Compound  Symmetry  Case  Method  Remark  Result  experiment
MoRuRhSi  I4/mmm, no. 139  -  RPA@r2SCAN  doubtful: the cell and its end members may not have kept one structure  alloy formation enthalpy from the P4/mmm parent compounds MoRu2Si and MoRh2Si -30.80 meV/atom  -
YHfZr2N  P4/mmm, no. 123  -  LDA  -  near-Fermi-level density of states (DOS, window half-width ≈ 0.2 eV) 1.020 states/eV per atom  -
Fe6AlGaSi4  I4/mmm, no. 139  under uniaxial strain of +3% in the [001] direction  HSEsol  -  calculated VBM–CBM gap 0.00 eV  -
Ba2Cu2HfSe3S2  C2/m, no. 12  -  PBEsol  -  compression modulus 56 GPa  -
NaInGa2S4  I4/m, no. 87  -  MS1  -  formation energy per atom -0.69 eV per atom  -
LuSc2S3  P-3m1  -  PET-OMat-S (machine-learned potential)  -  lowest ω_opt(Γ) (< 0 if imaginary) 105.6 1/cm  -
KLi2AsS4  I-42m, no. 121  -  r2SCAN  without LO-TO splitting  top zone-centre optical mode 412 1/cm  -
TiSn2S3Se3  R3, no. 146  -  r2SCAN  -  calculated VBM–CBM gap 0.29 eV  -
Ti2ZnSn  I4/mmm, no. 139  -  HSE06  -  formation energy per atom -0.33 eV per atom  -
Ti3Mo2  I4/mmm, no. 139  -  HSE06  -  lowest ω_opt(Γ) (< 0 if imaginary) 92.97 1/cm  -
SrCaCl2Br2  P-1, no. 2  -  PBEsol  -  ⟨ε_∞⟩ 3.189; orientationally averaged refractive index in the long-wavelength limit 1.786  -
Mg4AsSe2Cl  I4/mmm  -  PET-OMAD-S (machine-learned potential)  -  elastic tensor component C44 33.97 GPa; max. Γ phonon freq. (computed cell) 271.7 1/cm; Voigt-Reuss-Hill Poisson ratio ν_VRH 0.238; polycrystalline longitudinal elastic wave velocity v_l 5.133 km s⁻¹; v_t (polycrystal) 3.009 km s⁻¹; θ_D from the mean sound velocity 364.1 K  -
BaSr3Mg2Sb2As2  Cm, no. 8  -  PBEsol  -  formation energy per atom -1.00 eV per atom  -
B5N3PAs  Imm2  -  GFN1-xTB (tight binding)  without LO-TO splitting  top zone-centre optical mode 984 1/cm  -
monoclinic Cu2GeS3  Cc  -0.8% uniaxial strain along [001]  HSE06  -  calculated VBM–CBM gap 1.28 eV  unstrained Cu2GeS3 (Cc): band gap 1.59 eV (exciton photoluminescence)
K4Li4Te3Se  Pm  -  HSE06  -  formation energy per atom -1.19 eV per atom  -